crystal  symmetry  system  theory  remark  result  experimental value
TiVC2  C2/m  (101) surface  DFT (r2SCAN)  -  workfunction 4.03 eV  -
Ga1 Ni3  Pm3̄m, no. 221  -  DFT (r2SCAN)  -  formation enthalpy -0.28 eV/atom  -
CdZn3Ge4N8  P1  -  a hybrid's calculation of manganese's light (HSE06 ΔSCF on r²SCAN+U's structure, scaled to measurement)  -  Eem(Mn²⁺) 2.133 eV  -
Sb1 Ta3  Pm3̄n, no. 223  -  DFT (r2SCAN)  -  formation enthalpy -0.16 eV/atom  -
YZnSn2  P4/nmm  -  the RPA on formation and cohesion (on r²SCAN's orbitals)  from white Sn  RPA-calculated E_form -0.56 eV/atom  -
Cu1 Sc1 Sr1 Te3  Cmcm, no. 63  -  hybrid DFT (HSE06)  -  calculated bandgap energy 0.92 eV  -
ZrSn15S32  R-3m  -  r²SCANh  -  formation enthalpy -0.56 eV/atom  -
tetragonal SiS2  I-42d  -  hybrid DFT (HSE06)  -  formation enthalpy -0.71 eV/atom  SiS2 (Ibam): formation enthalpy -250.6 kJ/mol (298 K)
SrZnO2  Pnma  interstitial B  DFT (r2SCAN)  -  binding energy (BE) of one additional B atom -2.27 eV; volume occupied by a single inserted B atom 15.9 Å3; M_tot(host cell + one B atom) − M_tot(host cell) 1 μ_B  -
Ni3Pt4  R3  -  DFT (r2SCAN)  -  net magnetic moment μ 0.60 μB per atom  -
Al1 Cd1 Cu1 Te3  C222₁, no. 20  carriers: holes  hybrid DFT (HSE06)  -  smallest principal hole effective mass (HSE06) 0.60 m_0; HSE06 hole effective mass along the heaviest direction 0.61 m_0; assured DOS mass md* for holes from HSE06 0.70 m_0; hole Fermi surface complexity factor (HSE06) 1.3; assured Nv*K* for holes (HSE06) 1.3; smallest HSE06 direct gap between the top two valence bands near the band edge 0.02 eV  -
HfNiGa  P-62m  (10-11) surface, no spin  DFT (r2SCAN)  -  specific surface energy 2.11 J/m2  -
B2 Co5 Mn1 Ti2  P4/mbm, no. 127  -  DFT (r2SCAN)  -  G 137 GPa; Young's modulus E 338 GPa  -
Ge1 O4 Ti1  Cmmm, no. 65  -  DD-r²SCANH with spin-orbit coupling  -  calculated bandgap energy 3.39 eV  -
rutile SnO₂  P4₂/mnm, no. 136  S at an interstitial site  r²SCAN, against HSE06's band edges  -  donor level below the CBM 0.35 eV; deepest defect transition level, from the nearer of the VBM and CBM 1.11 eV  -
Ge2 Ho1 Mn6 Sn4  P6/mmm, no. 191  -  DFT (r2SCAN)  -  D_calc 8.01 g/cc; formation energy with respect to competing phases 7 meV per atom; density of states at the Fermi level 0.52 per eV per atom  -
Ca3 Li2 P4 Zn2  C2/m, no. 12  -  r²SCAN+rVV10  -  D_calc 2.99 g/cc; formation energy with respect to competing phases 62 meV per atom; cohesive energy 3.47 eV/atom  -
fluorite CaF₂  -  -  PBE0  -  calculated minimum direct band gap 10.40 eV; D_calc 3.18 g/cc; formation energy with respect to competing phases -1396 meV per atom  smallest direct gap 11.7 eV (fluorite, single crystal, Γ15-Γ1 interband transition, above exciton peak, reflection spectra), density 3.18 g/cm³ (CaF2 type)
Ba4 Cu2 O9 Sc2  Pmmm, no. 47  -  DFT (r2SCAN)  -  D_calc 5.59 g/cc; formation energy with respect to competing phases 22 meV per atom; cohesive energy 5.60 eV/atom; density of states at the Fermi level 0.28 per eV per atom  -
Br24 Cl1 Cs16 Hg8 I7  Cm, no. 8  -  HSEsol  -  calculated bandgap energy 3.55 eV  -
As10 Si7 Sr1  P1, no. 1  -  DFT (r2SCAN)  -  D_calc 4.14 g/cc; formation energy with respect to competing phases 34 meV per atom; cohesive energy 3.73 eV/atom  -
Mn3 Ru13  Amm2, no. 38  -  DFT (r2SCAN)  -  G 153 GPa; Young's modulus E 382 GPa  -
Ga2GeI8  C2/m  -  r²SCAN+rVV10  -  formation enthalpy -0.47 eV/atom  -
NbRu15B24  P3m1  -  DFT (r2SCAN)  -  formation enthalpy -0.35 eV/atom  -